Simulation summary

When monoclinic Ag4Al (space group C2/m) is calculated with DFT-PBEsol (remark: without LO-TO splitting), the highest Γ-point phonon frequency is 207 cm^-1.
We ran HSE06+D3 on hexagonal ordered GaTe0.5Se0.5 (space group P-6m2) (under uniaxial strain of +2.4% in the [11-20] direction, other dimensions fixed) (remark: without LO-TO splitting) and found that its highest Γ-point phonon frequency is 296 cm^-1.
We ran DFT-r2SCAN on pyrite-type platinum pernitride (uniaxial strain ε = -0.75% along [001]) (remark: without LO-TO splitting) and found that its highest Γ-point phonon frequency is 910 cm^-1. As measured, unstrained PtN2 (Pa-3) has a highest zone-centre phonon of 892 cm⁻¹ (Raman).
We ran r²SCAN+D4 on orthorhombic Mg2PN3 (space group Cmc21) (+2% equibiaxial strain in (100)) (remark: without LO-TO splitting) and found that its highest Γ-point phonon frequency is 997 cm^-1.
When GeSi5 (space group P2/m) is calculated with DFT-PBEsol (remark: without LO-TO splitting), the highest Γ-point phonon frequency is 503 cm^-1.
We ran DFT-HSE06 on Al4SbBi3 (space group P-43m) (remark: without LO-TO splitting) and found that its highest Γ-point phonon frequency is 329 cm^-1.
We ran DFT-r2SCAN on tetragonal LaGe2NbO8 (space group I-4) (remark: without LO-TO splitting) and found that its highest Γ-point phonon frequency is 779 cm^-1.
We ran DFT-r2SCAN on orthorhombic KAu2PSe4 (space group I222) (under 4.5 GPa) (remark: without LO-TO splitting) and found that its highest Γ-point phonon frequency is 431 cm^-1.